First-principles data

When PtGeS [P2$_1$3, cubic] is calculated with hybrid DFT (HSE06), the theoretical smallest direct band-gap energy E$_g$,dir is 1.93 eV.
We ran hybrid DFT (HSE06) on Li$_2$YScO$_4$ [Pmc2$_1$, orthorhombic] and found that its theoretical smallest direct band-gap energy E$_g$,dir is 6.09 eV.
When AgAuO$_2$ [P2$_1$/c, monoclinic] is calculated with hybrid DFT (HSE06), the theoretical smallest direct band-gap energy E$_g$,dir is 2.21 eV, the mass per unit volume is 9.46 g/cm3 and the E$_{hull}$ (compound itself excluded from the hull) is -16 meV per atom.
When zinc-blende MnSe [F-43m, cubic] is calculated with hybrid DFT (HSE06), the theoretical smallest direct band-gap energy E$_g$,dir is 3.30 eV and the mass per unit volume is 4.32 g/cm3. In the lab, MnSe (F-43m) shows a band gap of 3.4 eV (film). In the lab, MnSe (Fm-3m) shows a density of 5.45 g/cm³.
When Cs3ThCl7 [R-3m] is calculated with r²SCAN+rVV10, the theoretical smallest direct band-gap energy E$_g$,dir is 3.83 eV.
We ran hybrid DFT (HSE06) on LiBaBi [P63/mmc] and found that its theoretical smallest direct band-gap energy E$_g$,dir is 1.16 eV and its mass per unit volume is 5.88 g/cm3.
When Tl3NiCl5 [Cmcm] is calculated with r²SCAN+U, the theoretical smallest direct band-gap energy E$_g$,dir is 2.83 eV.
We ran hybrid DFT (HSE06) on SrYb$_3$F$_8$ [Pm-3m, cubic] and found that its theoretical smallest direct band-gap energy E$_g$,dir is 2.06 eV, its mass per unit volume is 6.92 g/cm3 and its E$_{hull}$ (compound itself excluded from the hull) is 2 meV per atom.
When vacancy-ordered double perovskite Rb$_2$PdBr$_6$ is calculated with hybrid DFT (HSE06), the theoretical smallest direct band-gap energy E$_g$,dir is 1.32 eV.
We ran r²SCAN+U on Li5Mn3F12 [P1] and found that its theoretical smallest direct band-gap energy E$_g$,dir is 0.80 eV.
We ran DFT (PBE) on Lu2O2(CN2) [P-3m1] and found that its theoretical smallest direct band-gap energy E$_g$,dir is 3.89 eV.
When RbCrH$_2$O [Ama2, orthorhombic] is calculated with hybrid DFT (HSE06), the theoretical smallest direct band-gap energy E$_g$,dir is 3.17 eV and the mass per unit volume is 3.34 g/cm3.